Calculated properties

trigonal MoNbN2 (P-3m1, no. 164) (biaxially strained by +1.5% in the (0001) plane) was studied in GGA-PBEsol, where its N(E) within ~0.2 eV of E_F equals 0.455 states/eV per atom, its E_strain equals 9.195 meV atom⁻¹ and its mean in-plane stress (negative in compression) equals 9.974 GPa.
trigonal Co8RhRu (P3m1, no. 156) (+2% [11-20] uniaxial strain) was studied in GGA-PBE, where its volume per atom equals 11.7 Å³/atom.
ZB GaAs (-1.5% [111] uniaxial strain) was studied in revPBE, where its volume per atom equals 24.3 Å³/atom. Experiment gives unstrained GaAs (F-43m) a volume of 22.59 Å³/atom (diffraction).
Within PET-OMAD-S (machine-learned potential), monoclinic ordered Hf0.5Zr0.5Se2 (P21/c, no. 14) is found to have a volume per atom of 24.5 Å³/atom.
trigonal ordered Cd0.75Hg0.25S (P3m1, no. 156) (+2% [11-20] uniaxial strain) was studied in GGA-PBEsol, where its m_e* equals 0.07 m_0.
Within LDA, tetragonal ordered ZnSe0.25Te0.75 (P4mm, no. 99) (remark: without LO-TO splitting) is found to have a highest-frequency Γ mode without LO–TO splitting of 237 cm⁻¹.
Within GGA-PBE, kesterite-type SnZnCu2S4 (+4.5% [100] uniaxial strain) is found to have a volume per atom of 20.7 Å³/atom. In the lab, unstrained SnZnCu2S4 (I-4) shows a volume of 20.02 Å³/atom (293 K, diffraction).
monoclinic RuOsAs4 (P2/m, no. 10) was studied in PET-MAD-S 1.6 (machine-learned potential), where its bulk modulus K equals 154 GPa.